DFT results

## fcc Ni
rev-vdW-DF2 results
elastic modulus C12: 168.2 GPa
elastic modulus C44: 131.8 GPa
largest atomic spin magnetic moment: 0.641 μB
measured: C12 = 154.9 GPa (fcc, 298 K), C44 = 130.9 GPa (single crystal, 4 K, 10 MHz pulse-echo), ordered moment = 0.62 μB (for Ni, neutron scattering)